Ca3Co2Zn2P4 (P-3m1, trigonal) / DFT-PBE / volume: 18.4 Å³/atom
LaFe3Si2 (P6/mmm, hexagonal) / DFT-PBEsol / volume: 14.4 Å³/atom
SrAl2Si2 (P-3m1) / DFT-PBEsol / volume: 22.1 Å³/atom
C54 TiSi2 (Fddd), +1% biaxial strain in the (001) plane / PET-OMat-S (machine-learned potential) / volume: 14.4 Å³/atom [expt.: unstrained TiSi2 (Fddd): volume 14.14 Å³/atom (diffraction)]
dhcp Pd (P63/mmc) / DFT-PBEsol / volume: 14.6 Å³/atom [expt.: Pd (Fm-3m): volume 14.71 Å³/atom (diffraction)]
ThSbS (P4/nmm) / DFT-r2SCAN / volume: 25.2 Å³/atom
CuZn2O3 (P3m1, trigonal) / SevenNet-0 (machine-learned potential) / volume: 12.2 Å³/atom
Ni2Ge (P6_3/mmc, hexagonal), at a pressure of 15 GPa / DFT (LDA) / volume: 10.4 Å³/atom
NaZnHBr2 (Pmmm, orthorhombic), at a pressure of 15 GPa / DFT-PBE / volume: 16.1 Å³/atom
Ti2Ir3Pt3B2 (P4mm), at 6 GPa / MACE-MPA-0 (machine-learned potential) / volume: 14.3 Å³/atom
rock-salt TiN (Fm-3m) / revPBE / volume: 9.8 Å³/atom [expt.: volume 9.49 Å³/atom (diffraction)]
TmFe2Co4Sn6 (Immm, orthorhombic) / DFT-PBE / volume: 16.9 Å³/atom
Nb2AsP (Cm, monoclinic) / PET-MAD-S 1.6 (machine-learned potential) / volume: 16.8 Å³/atom
In3Al2P5 (Imm2) / DFT-r2SCAN / volume: 23.5 Å³/atom
TiO2 (P-3m1, trigonal) / PBE+D3(BJ) / volume: 11.6 Å³/atom [expt.: TiO2 (P42/mnm): volume 10.41 Å³/atom (diffraction)]
SnAl (P6_3/mmc, hexagonal) / DFT-PBE / volume: 29.8 Å³/atom
Si2GeSn (R3m, rhombohedral), uniaxially strained by -0.5% along [11-20] / DFT-PBEsol / volume: 24.3 Å³/atom
Na2Ca2SbAs (Pmm2, orthorhombic) / revTPSS / volume: 28.2 Å³/atom
Mg3Hg2ZnSe6 (P3m1) / DFT-PBE / volume: 27.6 Å³/atom
B4N3P (P-6m2, hexagonal) / PBE+D3(BJ) / volume: 10.7 Å³/atom
Hf2WMoN4 (C2/m, monoclinic) / PET-OMat-S (machine-learned potential) / volume: 11.0 Å³/atom
MgSnO3 (C2/m) / MACE-MPA-0 (machine-learned potential) / volume: 13.0 Å³/atom
WGeSi2O8 (P3, trigonal) / DFT-PBE / volume: 18.5 Å³/atom
Ba2SrTi3O9 (Amm2, orthorhombic), biaxially strained by -0.5% in the (001) plane / SevenNet-l3i5 (machine-learned potential) / volume: 13.0 Å³/atom
WMo3N4 (C2/m), +1.5% uniaxial strain along [010] / DFT-PBEsol / volume: 9.9 Å³/atom
Mg3ZnSi2O8 (R-3m), +1.6% biaxial strain in the (0001) plane / DFT-PBE / volume: 10.0 Å³/atom
MoSeS (C2/m, monoclinic), biaxially strained by -2% in the (100) plane / SevenNet-0+D3(BJ) (machine-learned potential) / volume: 18.3 Å³/atom
WS3 (P-42_1m, tetragonal), at a pressure of 0.5 GPa / PBE+D3(BJ) / volume: 28.7 Å³/atom
AlB3N2As2 (Pmm2, orthorhombic), at a pressure of 2 GPa / rev-vdW-DF2 / volume: 13.1 Å³/atom
Ti4Co7Al6 (Im-3m) / MACE-MPA-0 (machine-learned potential) / volume: 13.5 Å³/atom
InGaZnO4 (R3m), +1% uniaxial strain along [11-20] / AM05 / volume: 11.9 Å³/atom
TiSiN2O (Cc), at 4 GPa / MACE-MPA-0 (machine-learned potential) / volume: 13.5 Å³/atom